Calculated properties

r2SCAN predicts that LuNi (Pnma, orthorhombic) has a volume per atom of 18.4 Å3/atom. r2SCAN predicts that V64AuSi31C32 (P-6m2) (no spin) has a volume per atom of 11.2 Å3/atom. r2SCAN predicts that PaOsAl2 (P2_1/m, monoclinic) has a volume per atom of 18.4 Å3/atom. r2SCAN+rVV10 predicts that Ag2SnTeS2 (Imm2, orthorhombic) has a volume per atom of 26.7 Å3/atom. r2SCAN+rVV10 gives GaAlSb2 (I-42d, tetragonal) a volume per atom of 28.8 Å3/atom. r2SCAN+rVV10 gives Ac2SnTe (I41/amd) a volume per atom of 38.8 Å3/atom. r2SCAN gives Bi3InO6 (R-3, rhombohedral) a volume per atom of 16.5 Å3/atom. r2SCAN gives HoZnIn (P63/mmc) a volume per atom of 22.1 Å3/atom. HSEsol gives LuAl31Sb16P16 (C2, monoclinic) a volume per atom of 24.3 Å3/atom. r2SCANh gives Cu4TiS4 (I-42m, tetragonal) a volume per atom of 17.3 Å3/atom. r2SCAN+U gives MoO(PO4) (P4/n, tetragonal) a volume per atom of 11.7 Å3/atom. Experiment gives MoO(PO4) (Cc) a volume of 12.23 Å³/atom (300 K, diffraction). r2SCAN+U gives Magnéli phase V8O15 a volume per atom of 10.1 Å3/atom. In experiments on V8O15 (P-1), the volume is 9.90 Å³/atom (diffraction). r2SCAN predicts that Sc16Cu32AgGa15 (Im-3m, cubic) has a volume per atom of 14.5 Å3/atom. r2SCANh gives Bi7In8GaO24 (P1, triclinic) a volume per atom of 13.8 Å3/atom. r2SCAN+U gives Mg2ZnO3 (P-3m1, trigonal) a volume per atom of 9.4 Å3/atom. r2SCAN+U gives Ca2V3O8 (C2/m) a volume per atom of 12.0 Å3/atom. r2SCAN gives Pt3B (P6_322, hexagonal) a volume per atom of 13.7 Å3/atom. r2SCAN gives Hf2TiN3 (P6_3mc, hexagonal) a volume per atom of 10.9 Å3/atom. r2SCAN gives SrNi2Ga2 (I4/mmm, tetragonal) a volume per atom of 18.1 Å3/atom. r2SCAN predicts that Sn13O10F6 (C2/c, monoclinic) has a volume per atom of 21.1 Å3/atom. r2SCANh gives Mg15PtS16 (Im-3m, cubic) a volume per atom of 17.6 Å3/atom. r2SCAN predicts that TiVO3 (R3c, rhombohedral) has a volume per atom of 10.2 Å3/atom. r2SCAN+U gives Mo2(PO4)(P2O7) (C2, monoclinic) a volume per atom of 13.5 Å3/atom. r2SCAN+rVV10 predicts that Ag2MgSiS4 (Pc) has a volume per atom of 21.4 Å3/atom. HSE06 gives MgGaAlSe4 (I-4, tetragonal) a volume per atom of 25.7 Å3/atom. r2SCAN gives Ac2S3 (Pnma, orthorhombic) a volume per atom of 27.9 Å3/atom. r2SCAN predicts that Ti12Ga8N3 (R32, rhombohedral) has a volume per atom of 13.9 Å3/atom. r2SCAN predicts that Ho2PSe (Pmmn, orthorhombic) has a volume per atom of 22.9 Å3/atom. r2SCAN+rVV10 gives PmI3 (P6_3/mmc, hexagonal) a volume per atom of 49.5 Å3/atom. r2SCAN gives NpTi2O6 (C2/m, monoclinic) a volume per atom of 12.4 Å3/atom. r2SCANh gives Lu2Sn2O7 (Fd-3m) a volume per atom of 12.3 Å3/atom. r2SCAN0 predicts that Ba7Sr8MnO16 (C2/m, monoclinic) has a volume per atom of 18.4 Å3/atom.